Calculated properties

We ran HSE06+D3 on C4H8N2O3 [P21] and found that its unit cell dimension a is 5.045 angstrom, its b is 6.671 angstrom, its c-axis length is 8.004 angstrom, its crystallographic density Dx is 1.629 g/cm3, its average nearest-neighbor distance is 1.112 angstrom and its angle between the a and c axes of the conventional cell is 91.50 degrees. As measured, it has a = 5.062, b = 6.7, c = 8.054 Å (single crystal, 90 K, single-crystal X-ray diffraction, on the paper's own axes). When RbLi2CrO4 [I-42m] (spins alternating (001) planes) is calculated with DFT-r2SCAN, the largest atomic spin magnetic moment is 0.968 Bohr magnetons and the E − E(FM start) is -1.19 meV per Cr atom. We ran vdW-DF-cx on CdSn2Te3 [No. 15] and found that its theoretical E_gap is 0.00 eV. We ran WC on ScLaNa2Te4 [No. 10] (remark: doubtful: it includes the strain energy of another functional's geometry) and found that its heat of formation is -1.27 eV/atom. When Sc3Pt4Zn2 [C2/m] is calculated with vdW-DF, the volume per atom is 18.1 Å^3/atom. We ran B3LYP on Zn3S2Se [P-4m2] and found that its energy at which optical absorption first reaches 10 per micrometre is 4.381 eV, its power reflection coefficient at 589 nm is 16.95 %, its refractive index at a wavelength of 589 nm is 2.400, its extinction coefficient at 589 nm is 0.000, its refractive index at a wavelength of 193 nm is 3.146 and its extinction coefficient at 193 nm is 0.994. When silver antimony telluride [No. 166] is calculated with sX-LDA, the density of electronic states g(E) within roughly 0.2 eV on either side of the Fermi level is 0.155 states/eV per atom and the Fermi velocity averaged over the Fermi surface is 5.349 10⁵ m/s. When Nb6Al2MgC3 [No. 9] is calculated with r²SCAN+D3(BJ), the heat of formation is -0.53 eV/atom.